{"compound": "β-MgMoO4", "method": "DFT-PBEsol", "theoretical direct gap E_g,dir [eV]": 3.713, "experimental value": "band gap = 4.97 eV (single crystal, optical absorption edge)"}
{"compound": "tetragonal perovskite SrHfO3", "system": "+1.5% [110] uniaxial strain", "method": "GLLB-SC", "theoretical direct gap E_g,dir [eV]": 7.148, "experimental value": "SrHfO3 (Pnma): band gap = 6.1 eV (film, spectroscopic ellipsometry)"}
{"compound": "mixed-valence perovskite CsAuBr3", "system": "-2.4% (001) biaxial strain, out-of-plane dimension fixed", "method": "DFT-PBEsol", "remark": "doubtful: the gap is so narrow that the bands may be crossed or inverted", "theoretical direct gap E_g,dir [eV]": 0.173, "experimental value": "unstrained CsAuBr3 (I4/mmm): band gap = 1.6 eV (optical measurement)"}
{"compound": "C4H4N2O3", "space_group": "P-1", "system": "at 1.5 gigapascals", "method": "HSE06+D3", "theoretical direct gap E_g,dir [eV]": 3.797}
{"compound": "alpha-Si3N4", "space_group": "P31c", "system": "applied [0001]–[11-20] shear of +3.6%", "method": "GFN1-xTB (tight binding)", "theoretical direct gap E_g,dir [eV]": 4.751, "experimental value": "unstrained Si3N4 (P31c): optical gap = 5.6 eV (powder, diffuse reflectance edge)"}
{"compound": "C4H16Cl6N2Pt", "space_group": "Immm", "system": "-2.4% [100] uniaxial strain, lateral dimensions fixed", "method": "GW (G0W0@r2SCAN)", "theoretical direct gap E_g,dir [eV]": 4.955}
{"compound": "SnSi5C6", "space_group": "R3", "system": "-1% uniaxial strain along [0001]", "method": "GFN1-xTB (tight binding)", "theoretical direct gap E_g,dir [eV]": 3.062}
{"compound": "LaGaH6", "space_group": "R-3m", "method": "hybrid DFT (HSE06)", "theoretical direct gap E_g,dir [eV]": 2.363, "stiffness matrix element C11 [GPa]": 152.8, "stiffness matrix element C12 [GPa]": 32.38, "stiffness matrix element C13 [GPa]": 27.11, "stiffness matrix element C33 [GPa]": 93.80, "stiffness matrix element C44 [GPa]": 1.92}
{"compound": "Pb2MgZnSe4", "space_group": "Pm", "method": "TASK", "theoretical direct gap E_g,dir [eV]": 3.150}
{"compound": "Mg3Cd4Se7", "space_group": "R3m", "system": "at the lattice parameters of Mg3Zn4Se7", "method": "DFT (r2SCAN)", "theoretical direct gap E_g,dir [eV]": 1.704}
{"compound": "ZnHF", "space_group": "Pmn21", "system": "at the lattice parameters of MgHF", "method": "LAK", "theoretical direct gap E_g,dir [eV]": 3.578}
{"compound": "CdSnSeTe", "system": "freestanding sheet", "method": "DFT-PBEsol", "theoretical direct gap E_g,dir [eV]": 0.331}